{"compound": "orthorhombic YGa", "space_group": "Cmcm, No. 63", "method": "r2SCAN+rVV10", "formation energy [eV/atom]": -0.8, "expt.": "formation enthalpy -140 kJ/mol, or -0.74 eV/atom (powder, high-temperature direct synthesis calorimetry)"}
{"compound": "Cu3Au-type HfRh3", "method": "DFT (r2SCAN)", "volume [Å³/atom]": 15, "expt.": "volume 14.96 Å³/atom (diffraction)"}
{"compound": "tetragonal LaCuOS", "space_group": "P4/nmm, No. 129", "method": "HSE06+D3", "theoretical band gap [eV]": 2.9, "expt.": "band gap 3.1 eV"}
{"compound": "CaB6", "space_group": "Pm-3m", "method": "RPBE", "formation energy [eV/atom]": -0.4, "expt.": "formation enthalpy -28.6 kcal/mol (298 K)"}
{"compound": "alpha-MnMoO4", "method": "vdW-DF3-opt2", "remark": "in its own antiferromagnetic order", "magnetic moment [μB/atom]": 0.0}
{"compound": "tetragonal TlS", "space_group": "I4/mcm, No. 140", "method": "hybrid DFT (HSE06)", "formation energy [eV/atom]": -0.3, "expt.": "formation enthalpy -52.72 kJ/mol (298 K)"}
{"compound": "2H-SnS2", "space_group": "P-3m1, No. 164", "system": "after r2SCAN+rVV10 structural relaxation", "method": "r2SCANh", "theoretical band gap [eV]": 2.3, "expt.": "band gap 2.2 eV (2H, indirect)"}
{"compound": "HfB2O5", "space_group": "P21/c", "method": "HSE06+D3", "isotropic shear modulus [GPa]": 154, "isotropic Young's modulus [GPa]": 382, "isotropic Poisson's ratio": 0.244, "elastic constant C11 [GPa]": 433, "elastic constant C12 [GPa]": 152, "elastic constant C13 [GPa]": 115}
{"compound": "tetragonal OsO2", "space_group": "P42/mnm, No. 136", "method": "revTPSS", "lattice constant a [Å]": 4.475, "lattice constant c [Å]": 3.211, "expt.": "a = 4.51, c = 3.19 Å (tetragonal)"}
{"compound": "orthorhombic CsGdHgSe3", "space_group": "Cmcm, No. 63", "system": "after r2SCAN+rVV10 structural relaxation", "method": "CAM-B3LYP", "theoretical band gap [eV]": 4.9, "expt.": "band gap 2.54 eV (orthorhombic, single crystal, (010) face)"}
{"compound": "tetragonal Na3SbS4", "space_group": "P-421c", "method": "r2SCAN+rVV10", "theoretical least direct gap [eV]": 2.38}
{"compound": "calciotantite (CaTa4O11)", "method": "r2SCAN+rVV10", "static dielectric constant": 36, "expt.": "static permittivity 52.3 (along c, LCR meter)"}
{"compound": "hexagonal Ba4Ge3S9Cl2", "space_group": "P63, No. 173", "method": "LAK", "volume [Å³/atom]": 29, "expt.": "volume 27.96 Å³/atom (293 K, diffraction)"}
{"compound": "rhombohedral CrF3", "space_group": "R-3c, No. 167", "method": "r2SCAN+U", "volume [Å³/atom]": 12}
{"compound": "orthorhombic YCu2", "space_group": "Imma, No. 74", "method": "vdW-DF3-opt2", "elastic constant C33 [GPa]": 130, "elastic constant C44 [GPa]": 17.7, "elastic constant C66 [GPa]": 18.2}
{"compound": "corundum-type Ti2O3", "space_group": "R-3c, No. 167", "method": "PBE+D3", "magnetic moment [μB/atom]": 0.0}
{"compound": "Na2ZnSn2S6", "space_group": "Fdd2", "method": "BLYP", "volume [Å³/atom]": 29, "expt.": "volume 25.28 Å³/atom (293 K, diffraction)"}
{"compound": "cotunnite-type SrH2", "space_group": "Pnma, No. 62", "system": "based on the r2SCAN crystal structure", "method": "AFQMC", "cohesive energy [eV per atom]": 2.75, "expt.": "cohesive energy 2.69 eV per atom"}
{"compound": "orthorhombic Cs2CrO4", "space_group": "Pnma, No. 62", "method": "vdW-DF2", "formation energy [eV/atom]": -2.4, "expt.": "formation enthalpy -341.45 kcal/mol (298.15 K, solution calorimetry)"}
{"compound": "double perovskite Sr2YNbO6", "method": "hybrid DFT (HSE06)", "theoretical band gap [eV]": 4.9, "expt.": "band gap 3.9 eV (powder, diffuse reflectance)"}
{"compound": "cubic HoIr", "space_group": "Pm-3m, No. 221", "method": "revTPSS", "formation energy [eV/atom]": -0.8, "expt.": "formation enthalpy -161 kJ/mol, or -0.836 eV/atom (298 K, high temperature calorimetry)"}
{"compound": "FeV2O4", "space_group": "Fd-3m", "method": "r2SCAN+rVV10", "isotropic shear modulus [GPa]": 65.8, "isotropic Young's modulus [GPa]": 179, "isotropic Poisson's ratio": 0.356, "elastic constant C11 [GPa]": 288, "elastic constant C12 [GPa]": 167, "elastic constant C13 [GPa]": 167}
{"compound": "orthorhombic LaGaO3", "space_group": "Pnma, No. 62", "method": "revTPSS", "bulk modulus [GPa]": 172, "expt.": "bulk modulus 172 GPa (isothermal equation of state from diffraction to 2.2 GPa)"}
{"compound": "MnPt", "space_group": "P4/mmm", "method": "r2SCAN+D3", "volume [Å³/atom]": 14, "expt.": "volume 14.66 Å³/atom (diffraction)"}